First-principles data

r2SCANh gives a Sr<sub>Ba</sub> center (9-fold site) in Hf<sub>3</sub>Ba<sub>4</sub>O<sub>10</sub> (I4/mmm, no. 139) (1 in 8) a calculated widest gap near the Fermi level of 5.020 eV and a calculated gap between filled and empty levels of 5.020 eV.

HSE06 gives MnLiSb (P4/nmm, no. 129) a calculated widest gap near the Fermi level of 1.283 eV, a calculated gap between filled and empty levels of 1.283 eV and a largest spin moment on one atom of 4.509 μB.

LDA predicts that a C<sub>N</sub> center (site 2 of 5) in AlN (R3m, no. 160) (1 in 35) has a calculated widest gap near the Fermi level of 3.006 eV and a calculated gap between filled and empty levels of 0.109 eV. As measured, undoped AlN (hexagonal, P63mc) has a band gap of 5.9 eV (293 K).

r2SCAN+D3(BJ) predicts that Sb substituting for Cd in CdCN2 (R-3m) (1 in 8) has a calculated widest gap near the Fermi level of 2.018 eV and a calculated gap between filled and empty levels of 0.000 eV.

SOGGA gives a Zn<sub>Cr</sub>[0] center in AlCr<sub>3</sub>Zn<sub>2</sub>Se<sub>8</sub> (R-3m, no. 166) (28-atom cell) (remark: doubtful: the moment doesn't fit the electron count, so bands are partly filled on this k-mesh) a calculated widest gap near the Fermi level of 0.237 eV and a calculated gap between filled and empty levels of 0.000 eV.

AM05 predicts that K3TeH (Pm-3m) has a calculated widest gap near the Fermi level of 2.999 eV and a calculated gap between filled and empty levels of 2.999 eV.

LDA predicts that Zn<sub>3</sub>HgCd<sub>2</sub>Se<sub>6</sub> (Cm, no. 8) has a calculated widest gap near the Fermi level of 0.239 eV and a calculated gap between filled and empty levels of 0.239 eV.

HSE06 gives a Br<sub>I</sub> center in InYFr<sub>2</sub>I<sub>6</sub> (Fm-3m, no. 225) (1 in 24) a calculated widest gap near the Fermi level of 3.251 eV and a calculated gap between filled and empty levels of 3.251 eV.

WC predicts that Cl substituting for S (site 5 of 6) in Zn7S6Te (P1) (1 in 12) has a calculated widest gap near the Fermi level of 0.956 eV and a calculated gap between filled and empty levels of 0.000 eV.

DD-RSH-CAM gives a V<sub>S</sub>[0] center (next to 3 Cd and 1 Zn) in ordered Cd<sub>0.25</sub>Zn<sub>0.75</sub>S<sub>0.5</sub>Te<sub>0.5</sub> (P3m1, no. 156) (32-atom cell) a calculated widest gap near the Fermi level of 1.437 eV and a calculated gap between filled and empty levels of 1.437 eV.

HSE06 gives galena (PbS) a calculated widest gap near the Fermi level of 0.753 eV and a calculated gap between filled and empty levels of 0.753 eV. In the lab, PbS (Fm-3m) shows a band gap of 0.4 eV (298 K).

PBEsol predicts that a Ga<sub>Ta</sub> center in M-TaYO<sub>4</sub> (C2/c, no. 15) (1 in 4) has a calculated widest gap near the Fermi level of 4.012 eV and a calculated gap between filled and empty levels of 0.000 eV. As measured, undoped TaYO4 (C2/c) has an optical gap of 5.0 eV (single crystal, absorption edge from Tauc plots of polarized transmittance).